{"formula": "VW", "sg": "Fd-3m", "case": "biaxial ε_∥ = +1.5%, (111) plane", "xc": "HSE06", "theoretical band gap [eV]": 0.00}
{"formula": "Zn2PN3", "sg": "Cmc21", "experiment": "band gap 3.8 eV (powder, 295 K, diffuse reflectance)", "xc": "r2SCAN+D4", "theoretical band gap [eV]": 3.20}
{"formula": "Al2O3", "sg": "P63/mmc", "case": "under 4 GPa", "experiment": "Al2O3 (R-3c) at ambient pressure: band gap 8.8 eV", "xc": "HSE06", "theoretical band gap [eV]": 6.35}
{"formula": "AgAuCaPd", "sg": "I-4m2", "xc": "r²SCAN", "theoretical band gap [eV]": 0.00}
{"formula": "GaAl3N3As", "sg": "P3m1", "xc": "r2SCAN+rVV10", "theoretical band gap [eV]": 0.00}
{"formula": "Al4CuIr2Pt", "sg": "C222", "xc": "HSE06", "theoretical band gap [eV]": 0.00}
{"formula": "B1 AlN", "case": "(001) biaxial strain, ε_∥ = -3.6%, ε_⊥ = 0", "experiment": "unstrained AlN (phase not stated): band gap 6.2 eV (298 K, second group's measurement, ±0.1 eV, optical absorption)", "xc": "r²SCAN", "theoretical band gap [eV]": 5.61}
{"formula": "KMgPCl6", "sg": "P312", "case": "+2.4% biaxial strain in the (10-10) plane", "xc": "PBEsol", "theoretical band gap [eV]": 3.16}
{"formula": "Sn2GaSbS5", "sg": "R3m", "xc": "vdW-DF-cx", "theoretical band gap [eV]": 0.00}
{"formula": "Ag2Cl6GePb", "sg": "R3", "xc": "GW (G0W0 from HSE06)", "theoretical band gap [eV]": 5.35}
{"formula": "VFeP", "sg": "P63/mmc", "xc": "HSE06", "theoretical band gap [eV]": 0.00}
{"formula": "Ca2PdN2", "sg": "I4/mmm", "xc": "HSE06", "theoretical band gap [eV]": 0.00}
{"formula": "KLaO2", "sg": "P63/mmc", "xc": "BEEF-vdW", "theoretical band gap [eV]": 3.75}
{"formula": "AuCl3K4", "sg": "Pm-3m", "xc": "r²SCAN", "theoretical band gap [eV]": 4.17}
{"formula": "Mg4SnS4Te", "sg": "R3m", "case": "on the lattice of Cd4SnS4Te", "xc": "AM05", "theoretical band gap [eV]": 0.84}
{"formula": "Ti", "sg": "Ibam", "experiment": "Ti (P63/mmc): band gap 0 eV (a metal, no gap)", "xc": "LDA", "theoretical band gap [eV]": 0.00}
{"formula": "Ge2Se3Sn2Te", "sg": "Pm", "xc": "DD-RSH-CAM", "theoretical band gap [eV]": 0.77}
{"formula": "Br2Cl3INa2S", "sg": "Fmm2", "xc": "DD-r2SCANH", "theoretical band gap [eV]": 2.78}
{"formula": "Ag2GeMgO4", "sg": "I-4", "xc": "HSE06", "theoretical band gap [eV]": 1.98}
{"formula": "NiPtRu2", "sg": "Cmmm", "case": "biaxial ε_∥ = +1.6%, (100) plane", "xc": "HSE03", "theoretical band gap [eV]": 0.00}
{"formula": "LaS2Sc", "sg": "R3m", "xc": "HSE06", "theoretical band gap [eV]": 0.00}
{"formula": "Ir3O8W", "sg": "R-3", "xc": "SOGGA", "theoretical band gap [eV]": 0.00}
{"formula": "InAl2P2As", "sg": "P3m1", "case": "+4.5% biaxial strain in the (10-10) plane", "xc": "HSE06", "theoretical band gap [eV]": 1.04}
{"formula": "Ca2Cd3O6Sr", "sg": "C2/m", "xc": "r2SCAN+rVV10", "theoretical band gap [eV]": 2.02}